Q: What does DFT (r2SCAN) give for K₂C₃O₃N₃H (No. 63)?
A: The field gradient Vzz (K) is 0.90 ×10²¹ V/m², the field gradient's asymmetry (K) is 0.56, the quadrupole coupling size (K) is 1.31 MHz, the highest NQR line (K) is 0.689 MHz, the field gradient Vzz (H) is 2.98 ×10²¹ V/m² and the field gradient's asymmetry (H) is 0.17.

Task: estimate the DFT (r2SCAN) result for SrAg₂VS₄ (No. 23).
Answer: magnetisation 0.069 T and spin polarisation at Fermi level 89 %

Q: What does r2SCAN+rVV10 give for C10H10Cl2HgN6O2 (P-1)?
A: The hydrostatic bulk modulus is 14.5 GPa.

Task: estimate the DFT (r2SCAN) result for La₁₀US₁₆ (No. 81).
Answer: states at the Fermi level 0.33 per eV per atom

Task: estimate the DFT (r2SCAN) result for Ni₃S₂ (No. 155).
Answer: plasma frequency 3.19 eV, rms Fermi velocity 3.54 ×10⁵ m/s, resistivity times mean free path 18.2 ×10⁻¹⁶ Ω m², lowest plasma frequency 3.16 eV, highest plasma frequency 3.24 eV and resistivity times mean free path along best axis 17.7 ×10⁻¹⁶ Ω m²

Task: estimate the DFT (r2SCAN) result for Ni3Pb2S2 (R-3m).
Answer: colour CIELAB (L*) 76, colour CIELAB (a*) -2, colour CIELAB (b*) 0.00 and colour CIELAB (C*) 2

Task: estimate the DFT (r2SCAN) result for Mo3Ru2N (P4132).
Answer: formation energy -0.17 eV per atom

Task: estimate the r2SCAN+rVV10 result for C7H3NO4Pb (P21/c).
Answer: formation energy -0.52 eV per atom

Task: estimate the r2SCAN shifted to the HSE06 gap+SOC result for Pb₉(ClO₄)₂F₁₆ (No. 148).
Answer: onset of direct absorption at 1 per μm 5.80 eV, calculated onset above band gap 0.06 eV, onset of direct absorption at 10 per μm 5.87 eV, direct absorption at 589 nm 0.00 per μm and efficiency of an ideal solar cell 0.5 μm thick by direct absorption 0.0 %

Q: What does DFT (r2SCAN) give for HfCrCo (Imma)?
A: The plasma frequency is 3.39 eV, the rms Fermi velocity is 3.01 ×10⁵ m/s, the resistivity times mean free path is 13.8 ×10⁻¹⁶ Ω m², the lowest plasma frequency is 3.27 eV, the highest plasma frequency is 3.46 eV and the resistivity times mean free path along best axis is 12.5 ×10⁻¹⁶ Ω m².

Q: What does r2SCAN+rVV10 give for Cs₂CaCdP₂ (No. 115)?
A: The energy above hull is 0.0 meV/atom, the cohesive energy is 2.82 eV/atom and the density is 4.29 g/cm³.

Q: What does DFT (r2SCAN) give for HfTiIr2 (P4/mmm)?
A: The bulk modulus is 231 GPa.

Q: What does r2SCAN+rVV10 give for CsBi₂Br₇ (No. 2)?
A: The nearest neighbours (Bi–Br) is 2.67 Å and the nearest neighbours (Cs–Br) is 3.74 Å.

Task: estimate the hybrid DFT (HSE06) result for defect chalcopyrite CdAl2S4 (I-4).
Answer: calculated least direct gap 4.00 eV and calculated band gap with spin-orbit coupling 3.94 eV
When CdAl2S4 (I-4) is measured, the band gap is 3.82 eV (single crystal, 295 K, transmittance and reflectance) and the band gap is 4.2 eV (tetragonal, approximate).

Q: What does r2SCAN+U give for MgCr₂Sb₂(PO₄)₄ (No. 2)?
A: The mean spins with what they induce (Cr) is 4 μB.

Task: estimate the DFT (r2SCAN) result for Ca₄MgSn₃ (No. 140).
Answer: mean Bader charge (Ca) 1.33 e, mean Bader charge (Mg) 1.40 e and mean Bader charge (Sn) -2.24 e

Task: estimate the DFT (r2SCAN) result for Sr₂Pt₆SiB (No. 166).
Answer: states at Fermi level with spin-orbit coupling 0.23 per eV per atom

Q: What does hybrid DFT (HSE06) give for NaAc₂InTe₄ (No. 10)?
A: The calculated band gap is 1.09 eV.

Task: estimate the DFT (r2SCAN) result for AgHfO(PO₄) (No. 15).
Answer: electrons per atom (filled shells, Ag 4d) 9.9, band centre from the valence band top (filled shells, Ag 4d) -1.32 eV, electrons per atom (filled shells, Hf 5d) 1.7, band centre from the valence band top (filled shells, Hf 5d) -4.44 eV, electrons per atom (filled shells, P 3p) 1.0 and band centre from the valence band top (filled shells, P 3p) -6.42 eV

Task: estimate the DFT (r2SCAN) result for TiFePtAl (No. 216).
Answer: net magnetic moment 0.00 μB per atom

Task: estimate the DFT (r2SCAN) result for Ti₄TaAl₅ (No. 123).
Answer: shear modulus 80.7 GPa, Young's modulus 201 GPa, Poisson ratio 0.24, density 5.21 g/cm³, hydrostatic bulk modulus 130 GPa and universal anisotropy index 1.1

Task: estimate the DFT (r2SCAN) result for SrAu4In6 (I-42m).
Answer: mean Bader charge (Sr) 1.43 e, mean Bader charge (Au) -1.05 e and mean Bader charge (In) 0.46 e

Q: What does DFT (r2SCAN) give for Pd5Au4Al4 (I4/m)?
A: The resistivity times mean free path along worst axis is 16.3 ×10⁻¹⁶ Ω m².

Q: What does r2SCAN shifted to the HSE06 gap give for Sr₂ScReO₆ (No. 14)?
A: The refractive index at long wavelengths is 2.83, the electronic permittivity is 8.02, the refractive index at 589 nm is 1.37, the birefringence at long wavelengths is 0.699, the birefringence at 589 nm is 2.046 and the onset of direct absorption at 1 per μm is 1.35 eV.